{"compound": "MoPd6Zn", "space_group": "P4/mmm", "method": "DFT (r2SCAN)", "lattice parameter a [angstrom]": 3.891, "c-axis lattice parameter [angstrom]": 7.789, "theoretical density [g/cm^3]": 11.26, "⟨dNN⟩ [angstrom]": 2.732, "average bond length from Pd to its 12 closest atoms [angstrom]": 2.752}
{"compound": "CNb", "space_group": "P6₃/mmc", "system": "Ta replacing Nb (site 1 of 2), 1 in 24", "method": "DFT (r2SCAN)", "lattice parameter a [angstrom]": 3.150, "c-axis lattice parameter [angstrom]": 15.68, "average distance from the dopant site to its 6 nearest neighbors [angstrom]": 2.248, "atomic volume change ΔΩ/Ω0 [%]": -0.050}
{"compound": "NbVInC", "space_group": "P-3m1", "method": "DFT (r2SCAN)", "lattice parameter a [angstrom]": 3.117, "c-axis lattice parameter [angstrom]": 13.89}
{"compound": "MgRu₂V", "space_group": "P4/mmm", "method": "DFT (r2SCAN)", "lattice parameter a [angstrom]": 2.997, "c-axis lattice parameter [angstrom]": 6.268, "theoretical density [g/cm^3]": 8.182, "⟨dNN⟩ [angstrom]": 2.595, "separation of the closest pair of atoms [angstrom]": 2.551}
{"compound": "AsHgInSe", "space_group": "R3m", "system": "Cd replacing In, 1 in 7", "method": "DFT (r2SCAN)", "lattice parameter a [angstrom]": 4.323, "c-axis lattice parameter [angstrom]": 21.45, "average distance from the dopant site to its 4 nearest neighbors [angstrom]": 2.632, "atomic volume change ΔΩ/Ω0 [%]": -0.234}
{"compound": "AuCaIn₂", "space_group": "Cmcm", "method": "DFT (r2SCAN)", "lattice parameter a [angstrom]": 4.577, "unit-cell edge length b [angstrom]": 10.83, "c-axis lattice parameter [angstrom]": 7.629, "theoretical density [g/cm^3]": 8.195, "⟨dNN⟩ [angstrom]": 2.897, "separation of the closest pair of atoms [angstrom]": 2.829, "measured": "a = 4.564, b = 10.748, c = 7.597 Å (single crystal, single-crystal X-ray diffraction, on the paper's own axes)"}
{"compound": "AsNi₁₁Si₄", "space_group": "P4/mmm", "system": "middle pair", "method": "DFT (r2SCAN)", "lattice parameter a [angstrom]": 7.091, "c-axis lattice parameter [angstrom]": 6.893, "minimum distance between the two arsenic atoms [angstrom]": 3.447}
{"compound": "MoReS₂Te₂", "space_group": "Imm2", "method": "DFT (r2SCAN)", "lattice parameter a [angstrom]": 7.026, "unit-cell edge length b [angstrom]": 7.350, "c-axis lattice parameter [angstrom]": 10.31, "theoretical density [g/cm^3]": 7.505, "⟨dNN⟩ [angstrom]": 2.494, "separation of the closest pair of atoms [angstrom]": 2.342}